Computed values

Crystal  Space group  Functional  Cell volume per atom [Å^3/atom]  experimental value
Sn3Se4Te2  P3m1  r2SCAN+D3(BJ)  28.3  -
WSi2C3  P63mc  DFT-r2SCAN  11.2  -
BeTe  P42/mnm  DFT-HSE06  23.5  -
FeB-type HfSi  -  DFT-r2SCAN  16.9  volume = 16.97 Å³/atom (diffraction)
Bi2Sb4O8Te  P-1  DFT-HSE06  23.0  -
RbLiZnTe2  P3m1  optB86b-vdW  30.7  -
InGaB3N5  Cm  DFT-PBEsol  8.3  -
Ag2Au3Zn  P4/mmm  r2SCAN+rVV10  16.5  -
KScTeSe  P1  rev-vdW-DF2  28.8  -
Ti2Si  P4/nmm  DFT-PBEsol  15.3  -
D1a Ni4W  -  DFT-r2SCAN  11.4  volume = 11.67 Å³/atom (diffraction)
PbSnSSe  Cm  DFT-HSE06  27.6  -
LiAlS2  P-4m2  DFT-HSE06  19.5  -
YNiCdSi2  I-4m2  DFT-PBEsol  16.8  -
CuAl5  C2/m  PET-OMAD-S (machine-learned potential)  15.2  -
In2SbGaAlAs5  Cm  DFT-PBEsol  26.4  -